DFT results

Task: estimate the LDA result for InPbTi6 (space group P-6m2) (ε_biax = -1% in the (11-20) plane).
Answer: strain energy Es 2.314 meV/atom and average in-plane stress (tensile positive) -1.680 GPa

Task: estimate the PBE result for Cl2Cs3I (space group P-6m2).
Answer: ΔEf -1.8 eV atom⁻¹

Q: What does r2SCAN give for HfZrNbS6 (space group P3m1) (+2.4% biaxial strain in the (0001) plane)?
A: The electronic DOS in a window of about ±0.2 eV centered on the Fermi energy is 0.302 states/eV per atom.

Q: What does r2SCAN give for Li2MnNi2O6 (space group C2)?
A: The net magnetic moment μ is 0.5 μB per atom.

Q: What does PBE give for Ge3Hf3N8 (space group Imm2)?
A: The V/N is 12 Å3/atom.

Q: What does r2SCAN give for Fe3Pd (space group P-6m2)?
A: The calculated band gap is 0.0 eV.

Q: What does PET-OMAD-S (machine-learned potential) give for an isolated sheet of Sb2SnTe4 (+2.4% equibiaxial in-plane strain) (remark: without LO-TO splitting)?
A: The highest optical phonon frequency at Γ is 154 1/cm.

Task: estimate the MACE-MPA-0 (machine-learned potential) result for CoRu (space group P3m1) (+1.6% axial strain in the [0001] direction).
Answer: V/N 13 Å3/atom

Task: estimate the GFN1-xTB (tight binding) result for Al2As6Ga5P (space group R3m).
Answer: Voigt–Reuss–Hill shear modulus 28.92 GPa, VRH Young's modulus 73.66 GPa, C11 99.07 GPa, C12 36.65 GPa, C13 30.63 GPa and C33 94.15 GPa

Q: What does GFN1-xTB (tight binding) give for 3R-tungsten diselenide?
A: The calculated band gap is 1.3 eV.
Measurements on WSe2 (P63/mmc) find a band gap of 1.16 eV (single crystal, indirect, photocurrent spectroscopy).

Q: What does PBE give for Al3Ga4InN8 (space group Cm) (+2% axial strain in the [001] direction)?
A: The distance from Al to its farthest first-shell neighbor is 1.952 Å and the average lateral strain is -0.475 %.

Task: estimate the BLYP result for BIN2Sr2 (space group R-3m).
Answer: effective mass of electrons 0.38 m_e

Task: estimate the PBEsol result for cubic antiperovskite AlLa3N.
Answer: electronic DOS in a window of about ±0.2 eV centered on the Fermi energy 0.522 states/eV per atom, Voigt–Reuss–Hill shear modulus 45.39 GPa, VRH Young's modulus 112.5 GPa, C11 146.5 GPa, C12 34.39 GPa and C44 39.39 GPa

Task: estimate the PBE result for bcc Fe (space group Im-3m).
Answer: density 8.127 g/cm³, mean nearest-neighbour distance 2.457 Å, unit-cell edge length a 2.837 Å and average distance from the Fe site to its 8 nearest neighbors 2.457 Å
When it is measured, the density is 7.874 g/cm³ (alpha) and a = 2.86 Å.

Q: What does EAM (force field) give for hcp silver (space group P6_3/mmc) (ε_biax = +3% in the (0001) plane) (remark: without LO-TO splitting)?
A: The highest optical phonon frequency at Γ is 172 1/cm.

Task: estimate the PET-MAD-S 1.6 (machine-learned potential) result for HfReS2Te2 (space group Imm2).
Answer: wavenumber of the lowest-lying optical phonon at the Brillouin zone centre (negative if imaginary) 44.45 1/cm

Task: estimate the rev-vdW-DF2 result for ReAg2Cl6 (space group R-3).
Answer: V/N 23 Å3/atom
As measured, it has a volume of 23.19 Å³/atom (293 K, diffraction).

Q: What does PBE give for palladium disulfide (space group Pbca)?
A: The electronic DOS in a window of about ±0.4 eV centered on the Fermi energy is 0.224 states/eV per atom.

Q: What does r2SCAN give for KNbO3 (space group Amm2)?
A: The ΔEf is -2.8 eV atom⁻¹.
Experimentally, KNbO3 (Amm2) has a formation enthalpy of -1336 kJ/mol, or -2.769 eV/atom (orthorhombic perovskite, powder, 298 K, oxide melt solution calorimetry with thermochemical cycle).

Q: What does LDA give for ordered GeS0.5Se0.5 (space group Amm2)?
A: The effective mass of electrons is 0.24 m_e.

Q: What does PBEsol give for AlGaN8Sc6 (space group P3m1)?
A: The density is 3.960 g/cm³, the mean nearest-neighbour distance is 2.013 Å, the unit-cell edge length a is 7.215 Å, the lattice parameter c is 4.451 Å and the average distance from the Sc site to its 4 nearest neighbors is 2.138 Å.

Q: What does PBE give for HfO4Sn (space group P2_12_12)?
A: The effective mass of electrons is 0.38 m_e.

Q: What does PBE give for GeHfO6Zn2 (space group R3)?
A: The calculated minimum direct energy gap is 3.132 eV.

Q: What does HSE06@PBE give for AsBaCa2P (space group P4mm) ((100)-plane biaxial strain: +1.6%, cell clamped out of plane)?
A: The calculated band gap is 2.2 eV.